DFT results

When orthorhombic barium iodide in Pnma, #62 is calculated with BEEF-vdW, the unit cell dimension a is 9.072 Å, the cell parameter along the b axis is 5.459 Å and the lattice parameter c is 10.913 Å. Experimentally, BaI2 (Pnma) has a = 8.922, b = 5.304, c = 10.695 Å (diffraction, on the paper's own axes).

When Cs2HfF6 in P-3m1 is calculated with r2SCAN+D4, the unit cell dimension a is 6.363 Å and the lattice parameter c is 4.962 Å. In the lab, Cs2HfF6 (P-3m1) shows a = 6.39, c = 5 Å (diffraction).

We ran OFR2 on FeSi-type osmium monosilicide and found that its unit cell dimension a is 4.754 Å. Experiment gives it a = 4.729 Å.

When rock-salt EuTe in Fm-3m is calculated with B3LYP, the unit cell dimension a is 6.737 Å. When it is measured, a = 6.6 Å (NaCl type, 298 K).

When AlB2-type hafnium diboride in P6/mmm, #191 is calculated with revPBE, the unit cell dimension a is 3.158 Å and the lattice parameter c is 3.502 Å. Measurements on it find a = 3.139, c = 3.473 Å (AlB2 type).

When hcp holmium is calculated with LDA, the unit cell dimension a is 3.454 Å and the lattice parameter c is 5.408 Å. Experiment gives it a = 3.578, c = 5.618 Å (α, hP2, 298 K).

We ran vdW-DF3-opt2 on spinel iron orthogermanate and found that its unit cell dimension a is 8.388 Å. When Fe2GeO4 (Fd-3m) is measured, a = 8.411 Å (spinel).

When ThRh3 in Pm-3m is calculated with AM05, the unit cell dimension a is 4.062 Å. When it is measured, a = 4.173 Å (diffraction).